{"compound": "Ge1 Si3", "space_group": "P-4m2", "system": "3 GPa", "lab value": "Si0.75Ge0.25 (alloy, amorphous): thermal conductivity = 0.76 W/(m K) (film, differential 3-omega), thermal conductivity = 0.76 W/(m K) (298 K, cross-plane, sputtered film)", "method": "PET-MAD-S 1.6 (machine-learned potential)", "mean lattice thermal conductivity at 300 K [W/(m K)]": 92.26, "lattice thermal conductivity across the c axis at 300 K [W/(m K)]": 98.10, "lattice thermal conductivity along the c axis at 300 K [W/(m K)]": 80.57, "mean lattice thermal conductivity at 300 K with a single isotope of each element [W/(m K)]": 103.1}
{"compound": "La2 Nb1 O8 V1", "space_group": "I-4m2", "method": "r2SCAN meta-GGA", "mean lattice thermal conductivity at 300 K [W/(m K)]": 5.619, "lattice thermal conductivity across the c axis at 300 K [W/(m K)]": 5.125, "lattice thermal conductivity along the c axis at 300 K [W/(m K)]": 6.608, "mean lattice thermal conductivity at 300 K with a single isotope of each element [W/(m K)]": 5.622}
{"compound": "CdZn3Ge2O8", "space_group": "R-3m", "method": "DFT (PBEsol)", "remark": "doubtful: two programs disagree under PBEsol", "mean lattice thermal conductivity at 300 K [W/(m K)]": 4.742, "lattice thermal conductivity across the c axis at 300 K [W/(m K)]": 4.876, "lattice thermal conductivity along the c axis at 300 K [W/(m K)]": 4.475, "mean lattice thermal conductivity at 300 K with a single isotope of each element [W/(m K)]": 4.792}
{"compound": "Mg1 O2 Zn1", "space_group": "Pmmn", "system": "4 GPa", "method": "r2SCAN meta-GGA", "mean lattice thermal conductivity at 300 K [W/(m K)]": 16.06, "mean lattice thermal conductivity at 300 K with a single isotope of each element [W/(m K)]": 16.39}
{"compound": "BeHgS2", "space_group": "P-4m2", "method": "PET-OMAD-S (machine-learned potential)", "mean lattice thermal conductivity at 300 K [W/(m K)]": 5.114, "lattice thermal conductivity across the c axis at 300 K [W/(m K)]": 6.457, "lattice thermal conductivity along the c axis at 300 K [W/(m K)]": 2.429, "mean lattice thermal conductivity at 300 K with a single isotope of each element [W/(m K)]": 5.154}
{"compound": "Ge1 Si2", "space_group": "P-3m1", "system": "1 GPa", "method": "PET-OMat-S (machine-learned potential)", "mean lattice thermal conductivity at 300 K [W/(m K)]": 65.44, "lattice thermal conductivity across the c axis at 300 K [W/(m K)]": 71.94, "lattice thermal conductivity along the c axis at 300 K [W/(m K)]": 52.42, "mean lattice thermal conductivity at 300 K with a single isotope of each element [W/(m K)]": 75.37}
{"compound": "Al1 Ga1 P2", "space_group": "P-4m2", "method": "PET-OMAD-S (machine-learned potential)", "mean lattice thermal conductivity at 300 K [W/(m K)]": 43.06, "lattice thermal conductivity across the c axis at 300 K [W/(m K)]": 45.98, "lattice thermal conductivity along the c axis at 300 K [W/(m K)]": 37.22, "mean lattice thermal conductivity at 300 K with a single isotope of each element [W/(m K)]": 44.01}
{"compound": "CdSnAs2 (cadmium tin diarsenide)", "space_group": "P-4m2", "system": "-1.2% equibiaxial strain in (001)", "lab value": "unstrained CdSnAs2 (I-42d): thermal conductivity = 4 W/(m K) (298 K); unstrained CdSnAs2 (chalcopyrite, I-42d): thermal conductivity = 4 W/(m K) (300 K)", "method": "PET-OMat-S (machine-learned potential)", "mean lattice thermal conductivity at 300 K [W/(m K)]": 7.638, "lattice thermal conductivity across the c axis at 300 K [W/(m K)]": 7.930, "lattice thermal conductivity along the c axis at 300 K [W/(m K)]": 7.056, "mean lattice thermal conductivity at 300 K with a single isotope of each element [W/(m K)]": 7.817}
{"compound": "BN (boron nitride)", "space_group": "P-6m2", "system": "4.5 GPa", "lab value": "BN (hexagonal, P63/mmc) at ambient pressure: thermal conductivity = 390 W/(m K) (in the basal plane, 298 K, bulk); BN (phase not stated) at ambient pressure: thermal conductivity = 60 W/(m K) (ceramic, 298 to 373 K)", "method": "r2SCAN+rVV10", "remark": "doubtful: two programs disagree under rev-vdW-DF2", "mean lattice thermal conductivity at 300 K [W/(m K)]": 332.4, "lattice thermal conductivity across the c axis at 300 K [W/(m K)]": 488.1, "mean lattice thermal conductivity at 300 K with a single isotope of each element [W/(m K)]": 398.5}
{"compound": "Al4P3Sb", "space_group": "R3m", "method": "PET-MAD-S 1.6 (machine-learned potential)", "mean lattice thermal conductivity at 300 K [W/(m K)]": 30.57, "lattice thermal conductivity across the c axis at 300 K [W/(m K)]": 40.18, "mean lattice thermal conductivity at 300 K with a single isotope of each element [W/(m K)]": 30.81}
{"compound": "tetragonal SiS2", "space_group": "I-42d", "system": "+0.8% biaxial strain in the (110) plane", "method": "PET-OMAD-S+D3(BJ) (machine-learned potential)", "mean lattice thermal conductivity at 300 K [W/(m K)]": 9.391, "lattice thermal conductivity across the c axis at 300 K [W/(m K)]": 8.017, "lattice thermal conductivity along the c axis at 300 K [W/(m K)]": 12.14, "mean lattice thermal conductivity at 300 K with a single isotope of each element [W/(m K)]": 9.542}
{"compound": "Mg3 O4 Zn1", "space_group": "C2/m", "system": "-0.75% equibiaxial strain in (100)", "method": "r2SCAN meta-GGA", "mean lattice thermal conductivity at 300 K [W/(m K)]": 17.25, "mean lattice thermal conductivity at 300 K with a single isotope of each element [W/(m K)]": 18.05}
{"compound": "berndtite (stannic sulfide)", "space_group": "P-3m1", "lab value": "SnS2 (P-3m1): thermal conductivity = 3.45 W/(m K) (nanostructure, 16 nm, in the basal plane, 295 K, microfabricated thermoelectric measurement platform)", "method": "PET-MAD-S 1.6+D3(BJ) (machine-learned potential)", "mean lattice thermal conductivity at 300 K [W/(m K)]": 10.49, "lattice thermal conductivity across the c axis at 300 K [W/(m K)]": 14.76, "lattice thermal conductivity along the c axis at 300 K [W/(m K)]": 1.949, "mean lattice thermal conductivity at 300 K with a single isotope of each element [W/(m K)]": 10.73}
{"compound": "Mg2 S1 Se1", "space_group": "P4/mmm", "system": "(3,3) superlattice", "method": "DFT (PBEsol)", "mean lattice thermal conductivity at 300 K [W/(m K)]": 6.673, "lattice thermal conductivity across the c axis at 300 K [W/(m K)]": 7.575, "lattice thermal conductivity along the c axis at 300 K [W/(m K)]": 4.870, "mean lattice thermal conductivity at 300 K with a single isotope of each element [W/(m K)]": 6.825}
{"compound": "Mg2ZnO3", "space_group": "P-3m1", "method": "DFT (PBEsol)", "remark": "doubtful", "mean lattice thermal conductivity at 300 K [W/(m K)]": 11.54, "lattice thermal conductivity along the c axis at 300 K [W/(m K)]": 8.432}
{"compound": "wurtzite GaN", "space_group": "P63mc", "lab value": "thermal conductivity = 2 W/(cm K) (approximate), thermal conductivity = 2 W/(cm K) (single crystal, 1e+18 carriers per cm³, in the basal plane, 298 K, n-type, laser flash), thermal conductivity = 200 W/(m K) (along c)", "method": "DFT (PBEsol)", "mean lattice thermal conductivity at 300 K [W/(m K)]": 223.9, "lattice thermal conductivity across the c axis at 300 K [W/(m K)]": 221.9, "lattice thermal conductivity along the c axis at 300 K [W/(m K)]": 227.8, "mean lattice thermal conductivity at 300 K with a single isotope of each element [W/(m K)]": 304.8}